Simulation summary

β-Pb₃(PO₄)₂ (No. 166) / r2SCAN+rVV10 / rigidity modulus 14.4 GPa / Young modulus 40.8 GPa / Poisson ratio 0.42 / crystal density 7.78 g/cm3 / incompressibility K 83.5 GPa / universal anisotropic index 13; vs observed: bulk modulus = 43.93 GPa (trigonal high-pressure phase, 298 K, fit to data at 1.8-6 GPa, extrapolated to zero pressure, compression); Pb3(PO4)2 (low-temperature monoclinic, C2/c): density = 7.38 g/cm³ (single crystal, directly measured density)
U₂Rh₂In (No. 127) / DFT (r2SCAN) / rigidity modulus 37.5 GPa / Young modulus 102 GPa / Poisson ratio 0.36 / crystal density 12.6 g/cm3 / incompressibility K 117 GPa / universal anisotropic index 0.13
NbCo₄Cu (No. 216) / DFT (r2SCAN) / rigidity modulus 60.0 GPa / Young modulus 163 GPa / Poisson ratio 0.36 / crystal density 8.93 g/cm3 / incompressibility K 190 GPa / universal anisotropic index 0.30
Sc₅Rh₂ (No. 15) / DFT (r2SCAN) / rigidity modulus 21.7 GPa / Young modulus 59.9 GPa / Poisson ratio 0.38 / crystal density 4.84 g/cm3 / incompressibility K 82.1 GPa / universal anisotropic index 0.86
MoCo₂Pt (No. 119) / DFT (r2SCAN) / rigidity modulus 110 GPa / Young modulus 284 GPa / Poisson ratio 0.30 / crystal density 13 g/cm3 / incompressibility K 232 GPa / universal anisotropic index 1.5
C₆H₆CoNO₃P (No. 2) / r2SCAN+rVV10 / rigidity modulus 9.2 GPa / Young modulus 23.9 GPa / Poisson ratio 0.30 / crystal density 2.17 g/cm3 / incompressibility K 17.4 GPa / universal anisotropic index 3.2
Nd₂O₂(O₂) (No. 12) / DFT (r2SCAN) / rigidity modulus 59.5 GPa / Young modulus 157 GPa / Poisson ratio 0.32 / crystal density 6.69 g/cm3 / incompressibility K 141 GPa / universal anisotropic index 0.46
MnRh₃Zn₄ (No. 123) / DFT (r2SCAN) / rigidity modulus 70.8 GPa / Young modulus 185 GPa / Poisson ratio 0.31 / crystal density 9.58 g/cm3 / incompressibility K 158 GPa / universal anisotropic index 1.4
CrRu4Ga3 (I4/mmm) / DFT (r2SCAN) / rigidity modulus 106 GPa / Young modulus 275 GPa / Poisson ratio 0.29 / crystal density 10.3 g/cm3 / incompressibility K 221 GPa / universal anisotropic index 0.21
Ti4O5 (I4/m) / r2SCAN+U / rigidity modulus 99.8 GPa / Young modulus 253 GPa / Poisson ratio 0.27 / crystal density 4.74 g/cm3 / incompressibility K 180 GPa / universal anisotropic index 1.0
Sc4CuAgGa2 (R-3m) / DFT (r2SCAN) / rigidity modulus 47.9 GPa / Young modulus 122 GPa / Poisson ratio 0.27 / crystal density 5.46 g/cm3 / incompressibility K 90.3 GPa / universal anisotropic index 0.54
Y5Al3C4 (P4/mbm) / DFT (r2SCAN) / rigidity modulus 78.4 GPa / Young modulus 189 GPa / Poisson ratio 0.21 / crystal density 4.56 g/cm3 / incompressibility K 107 GPa / universal anisotropic index 0.06
BaRh6Ga12 (R-3m) / DFT (r2SCAN) / rigidity modulus 47.2 GPa / Young modulus 124 GPa / Poisson ratio 0.31 / crystal density 8.17 g/cm3 / incompressibility K 111 GPa / universal anisotropic index 0.33
Sc₅CoGa₄ (No. 123) / DFT (r2SCAN) / rigidity modulus 36.8 GPa / Young modulus 96.9 GPa / Poisson ratio 0.31 / crystal density 5.17 g/cm3 / incompressibility K 86.9 GPa / universal anisotropic index 8.2
Au2Sb2Te (Cmc21) / r2SCAN+rVV10 / rigidity modulus 14.0 GPa / Young modulus 39.5 GPa / Poisson ratio 0.41 / crystal density 10 g/cm3 / incompressibility K 73.4 GPa / universal anisotropic index 0.75
ordered ScMg₀.₂Zn₀.₈ (No. 123) / DFT (r2SCAN) / rigidity modulus 39.0 GPa / Young modulus 99.1 GPa / Poisson ratio 0.27 / crystal density 4.36 g/cm3 / incompressibility K 70.8 GPa / universal anisotropic index 3.1
Ti₂Ni₂SnSb (No. 160) / DFT (r2SCAN) / rigidity modulus 73.5 GPa / Young modulus 187 GPa / Poisson ratio 0.27 / crystal density 7.31 g/cm3 / incompressibility K 138 GPa / universal anisotropic index 0.00
LuTa₃O₉ (No. 11) / DFT (r2SCAN) / rigidity modulus 92.3 GPa / Young modulus 231 GPa / Poisson ratio 0.25 / crystal density 9.07 g/cm3 / incompressibility K 154 GPa / universal anisotropic index 0.99
BaNi₂N₄ (No. 65) / DFT (r2SCAN) / rigidity modulus 40.2 GPa / Young modulus 105 GPa / Poisson ratio 0.30 / crystal density 4.95 g/cm3 / incompressibility K 62.8 GPa / universal anisotropic index 12
alpha-KHF₂ / DFT (r2SCAN) / rigidity modulus 16.0 GPa / Young modulus 41.0 GPa / Poisson ratio 0.28 / crystal density 2.45 g/cm3 / incompressibility K 31.5 GPa / universal anisotropic index 0.35; vs observed: density = 2.37 g/cm³ (tetragonal, 298 K), bulk modulus = 25.1 GPa (powder)
Mg₂Au₂Ga (No. 127) / DFT (r2SCAN) / rigidity modulus 25.4 GPa / Young modulus 69.1 GPa / Poisson ratio 0.36 / crystal density 9.19 g/cm3 / incompressibility K 79.4 GPa / universal anisotropic index 2.1
LiCd₂GaSe₄ (No. 82) / r2SCAN+rVV10 / rigidity modulus 17.2 GPa / Young modulus 46.0 GPa / Poisson ratio 0.34 / crystal density 5.05 g/cm3 / incompressibility K 47.3 GPa / universal anisotropic index 0.93
LiFe(AsO4)(OH) (P-1) / r2SCAN+U / rigidity modulus 50.3 GPa / Young modulus 125 GPa / Poisson ratio 0.25 / crystal density 3.87 g/cm3 / incompressibility K 80.8 GPa / universal anisotropic index 0.35
PuNi3-type GdFe₃ / DFT (r2SCAN) / rigidity modulus 52.1 GPa / Young modulus 134 GPa / Poisson ratio 0.28 / crystal density 8.45 g/cm3 / incompressibility K 103 GPa / universal anisotropic index 0.13